Calculations on rock salt AsIn with PET-OMAD-S (machine-learned potential) yield a volume of 22.6 Å³ per atom. As measured, AsIn (F-43m) has a volume of 27.79 Å³/atom (diffraction).

Calculations on a Sn(As) center in ilmenite-type AsLiO3 (1 in 8) with MACE-MPA-0 (machine-learned potential) yield a substitution energy of 0.16 eV.

With r2SCAN+SOC, we obtain for a neutral Va(S) center in a sheet of niobium sulfide NbS2 (36-atom cell, S-rich) (remark: doubtful: it includes the strain energy of another functional's geometry) a defect formation energy of 1.68 eV.

Calculations on a neutral Va(O) center (site 2 of 5) in rhombohedral magnesium zinc oxide Mg2Zn3O5 (space group R3m) (30-atom cell) with PBE yield a mean outward shift of the defect site's first shell of neighbours of -0.063 Å and a largest shift of a host atom of 0.285 Å.

Calculations on the (0001) surface plane of Ru (4.2 Å film) with EAM (force field) yield a surface energy of 3.03 J/m².

With PBE, we obtain for cubic intermetallic NbW (space group Pm-3m) a density of states within about 0.4 eV of the Fermi level of 0.687 states/eV per atom, a Drude plasma energy (mean over directions) of 8.097 eV, a resistivity times mean free path, ρλ (mean over directions) of 6.837 10⁻¹⁶ Ω m² and an energy of mixing from Nb and W in the Im-3m structure of -43.72 meV/atom.

Calculations on monoclinic Al5As4GaSb2 (space group Cm) with r2SCAN yield a volume of 24.9 Å³ per atom.

With LDA, we obtain for the (10-10) surface of NiAs-type CrSb (space group P63/mmc) (13.9 Å film) (remark: doubtful: it includes the strain energy of another functional's geometry) a surface energy of 1.27 J/m².

With PBEsol, we obtain for a neutral Va(Al) center in trigonal scandium indium aluminum nitride ScIn2Al3N6 (space group P31m) (36-atom cell) (remark: doubtful) a largest spin moment on one atom of 0.432 μB.

Calculations on the (11-20) surface plane of trigonal GeSeSn2Te2 (space group P3m1) (6.4 Å film) with HSE06@PBE yield a calculated smallest direct gap of 0.862 eV.

With PBE, we obtain for a 2D form of S3Sb2Sc2SeTe2 a mean distance to the nearest neighbour of 2.697 Å, a height between the outermost atoms of 6.707 Å, a lattice constant a of 4.014 Å, a lattice constant b of 6.946 Å, a mean distance from Se to its 3 nearest neighbours of 2.792 Å and a mean distance from S to its 3 nearest neighbours of 2.575 Å.

Calculations on In5GaAl2N8 (space group Pm) with MACE-MPA-0 (machine-learned potential) yield an energy of mixing from Ga3AlN4 and In3AlN4 in the Pmc21 structure of 8.568 meV/atom.